DFT results

formula & space group & expt. & theory & remark & result \\
\hline
ScLiSe$_{2}$ & P3m1 & - & DFT-r2SCAN & - & clamped-ion dielectric permittivity ε(∞) 6.17; lowest zone-center optical phonon frequency 110 cm^-1; max. Gamma-point phonon frequency (incl. LO/TO splitting) 432 cm^-1; ω$_{min}$ of the polar optical modes 110 cm^-1; static birefringence 1.45 \\
Zr$_{6}$Li$_{10}$S$_{17}$ & C2/m & - & DFT-r2SCAN & - & total magnetic moment per atom 0.00 Bohr magnetons per atom \\
molybdenum dihydride (MoH$_{2}$) & P6$_{3}$mc & - & DFT-r2SCAN & - & highest Γ-point phonon frequency without LO–TO splitting 1500 cm^-1; lowest optical phonon frequency 181 cm^-1; ν(H) for oscillation in unison with its own images 1193 cm^-1 \\
Li2GeTeO6 & R3 & - & DFT-r2SCAN & without LO-TO splitting & maximum zone-center phonon frequency (no LO-TO splitting) 701 cm^-1 \\
Rh$_{4}$Ru$_{2}$Sc$_{2}$C & I4/mmm & - & DFT-r2SCAN & - & integrated solar absorptance A$_{sol}$ of an optically flat surface 39 %; localised surface plasmon Q factor (−ε$_{1}$/ε$_{2}$) for 633 nm light 0.10; R(633 nm) 54 %; light transmittance τ$_{v}$ of a layer of thickness 10 nm under daylight illumination 26 %; absolute reflectance anisotropy between polarizations at 633 nm 7 points; ⟨ε$_{2}$^inter⟩ (λ = 800–2500 nm) 40.0 \\
LiBiS2 & R-3m & - & r2SCAN+rVV10 & - & atomic volume 21.2 Å³/atom \\
ordered BiI$_{0.5}$Cl$_{0.5}$ & C2/m & - & DFT-HSE06 & - & computed direct gap E$_{g}$^dir 1.00 eV \\
berlinite (aluminium orthophosphate) & P3$_{1}$21 & refractive index 1.524 (berlinite, mean of ordinary and extraordinary indices, wavelength not clearly stated) & HSE06, on the structure from r2SCAN+rVV10, of the electrons alone, at long wavelengths & - & HSE06 refractive index 1.524; HSE06 birefringence 0.010 \\
GeB$_{2}$O$_{5}$H$_{2}$ & Cm & - & DFT-r2SCAN & - & computed band gap 5.00 eV \\
InSbO3 & R3m & - & DFT-HSE06 & - & computed direct gap E$_{g}$^dir 4.94 eV; computed band gap with SOC 4.18 eV \\
Li$_{2}$B$_{2}$O$_{5}$ & P2$_{1}$2$_{1}$2 & - & DFT-HSE06 & - & computed direct gap E$_{g}$^dir 5.41 eV \\
MgMoB4 & Cmmm & - & DFT-r2SCAN & - & density ρ 4.65 g/cc; atomisation energy per atom 5.53 eV/atom; electronic density of states at the Fermi level N(E$_{F}$) 0.09 per eV per atom \\
PrMg2P2 & P-3m1 & - & DFT-r2SCAN & - & atomic volume 21.8 Å³/atom \\
PbI2 & P-62m & PbI2 (hexagonal, P-3m1): band gap 2.32 eV (298 K) & DFT-HSE06 & - & computed band gap 2.03 eV \\
barium monoferrite (Fe$_{2}$BaS$_{4}$) & - & - & r2SCAN+rVV10 & - & highest hole effective mass in any crystal direction 4.83 mₑ; vertical energy spacing from the valence band edge to the next band below 0.59 eV; minimum interband spacing to the next-higher band over near-edge electron states 0.06 eV; minimum energy spacing between the highest and second-highest valence bands near the band edge 0.23 eV \\
ZnBa$_{2}$P$_{2}$ & Ibam & - & DFT-r2SCAN & - & Fröhlich α$_{e}$ 1.13; electron Fröhlich polaron binding energy E$_{pol}$ 33.8 meV; Fröhlich coupling constant for holes 1.55; Fröhlich polaron binding energy for holes 46.3 meV; average LO phonon energy 30 meV; high-frequency dielectric constant ε$_{∞}$ used in the polaron model 8.38 \\
tantalum oxydichloride (TaOCl$_{2}$) & C2/m & - & DFT-HSE06 & - & computed band gap 1.82 eV \\
Ga$_{2}$SrSbH$_{2}$ & Cm & - & DFT-r2SCAN & - & total magnetic moment per atom 0.00 Bohr magnetons per atom \\
Pt$_{6}$Li$_{5}$P$_{6}$ & Im$\bar{3}$m & - & a learned potential, quasi-harmonic to first order, on a structure that the potential relaxed and DFT didn't & - & thermal expansion coefficient along the c axis at 300 K from a machine-learned potential 11.0 10⁻⁶/K \\
SnPb$_{4}$In$_{2}$ & I4/mmm & - & linear response in PBEsol & - & λ$_{e}$-ph 1.24 \\
monoclinic lanthanum disulphide & - & LaS2 (Pnma): volume 22.93 Å³/atom (diffraction) & DFT-r2SCAN & - & atomic volume 23.4 Å³/atom \\
ZnSe$_{6}$ & C2 & - & r2SCAN+rVV10 & - & total magnetic moment per atom 0.00 Bohr magnetons per atom \\
NbTaS & P4/nmm & - & DFT-r2SCAN & - & integrated solar absorptance A$_{sol}$ of an optically flat surface 41 %; light transmittance τ$_{v}$ of a layer of thickness 200 nm under daylight illumination 0.0 %; R(633 nm) 56 %; localised surface plasmon Q factor (−ε$_{1}$/ε$_{2}$) for 633 nm light 0.18; absolute reflectance anisotropy between polarizations at 633 nm 13 points \\
Hg$_{2}$BaP$_{2}$ & P$\bar{3}$m1 & - & DFT-HSE06 & - & computed band gap 0.00 eV \\